DFT results

Li₃BiBr₆ [C2]; r2SCAN+rVV10; compression modulus: 19 GPa
LiVO3 [R-3]; HSE; computed smallest direct gap: 4.10 eV [measured: LiVO3 (C2/c): band gap = 3.1 eV (powder, 295 K, diffuse reflectance)]
ZnInAlS₄ [P2₁/m]; r2SCAN+rVV10; compression modulus: 48 GPa
NaCuO [I4/mmm], neutral O vacancy, O-rich; r²SCAN; E_form: 4.3 eV
Cu2NiMn3O8 [P4332]; r²SCAN; magnetization M: 0.5 μB per atom [measured: CuNi0.5Mn1.5O4 (alloy, spinel): saturation moment per atom = 0.45 μB (4.2 K)]
Nd₃GaC₃ [P6₃/m]; r2SCAN+D4; formation energy: -0.2 eV/atom
VBe16Sn7Ge8As32 [P-4]; r2SCANh (remark: the magnetic order is undecided); magnetization M: 0.0 μB per atom
Sc2In4O9 [P-3c1]; r2SCAN, without spin-orbit coupling, over all directions; electron effective mass: 0.33 mₑ